First-principles data

When Ca2CuO4 in I4/mmm is calculated with PBEsol, the volume is 11.5 Å³ per atom.
When HfTiWN3 in I4mm is calculated with r2SCAN, the volume is 10.6 Å³ per atom.
When Ta3Nb3As3Sb2P in C2 (at a pressure of 4 GPa) is calculated with HSE06, the volume is 17.8 Å³ per atom.
When Cd6HgS6Se in R3m is calculated with HSE06, the volume is 26.0 Å³ per atom.
We ran r2SCAN on HfTiO in P3m1 and found that its volume is 13.8 Å³ per atom.
When CaCdC2N4 in R-3m (SL with (m, n) = (1, 1)) is calculated with PET-OMAD-S (machine-learned potential), the volume is 13.6 Å³ per atom.
When Nb2SnSSe5 in P3m1 is calculated with LDA, the volume is 21.7 Å³ per atom.
When tetragonal rutile SnO2 is calculated with GAM, the volume is 12.7 Å³ per atom. Measurements on it find a volume of 11.92 Å³/atom (diffraction).
We ran PET-OMat-S (machine-learned potential) on Ca2La4CoNi3 in Cm (ε_biax = -1% in the (001) plane) and found that its volume is 26.3 Å³ per atom.
When InGa5BAs7 in R3m is calculated with HSE06, the volume is 22.4 Å³ per atom.
We ran PBEsol on SrMoF6 in P312 and found that its volume is 16.9 Å³ per atom.
When SrHfPdAs2 in I-4m2 is calculated with HSE06, the volume is 23.0 Å³ per atom.
We ran optPBE-vdW on LaYAg2 in P4/mmm and found that its volume is 26.1 Å³ per atom.
When rhombohedral perovskite KNbO3 is calculated with MACE-MPA-0 (machine-learned potential), the volume is 13.7 Å³ per atom. When KNbO3 (P4mm) is measured, the volume is 12.98 Å³/atom (diffraction).
When TaNbMo8 in Cmmm (ε_biax = +1% in the (001) plane) is calculated with PBEsol, the volume is 15.9 Å³ per atom.
When BeGeN2 in I-42d (+0.8% biaxial strain in the (100) plane) is calculated with TM (remark: doubtful: the cell isn't fully relaxed), the volume is 9.3 Å³ per atom.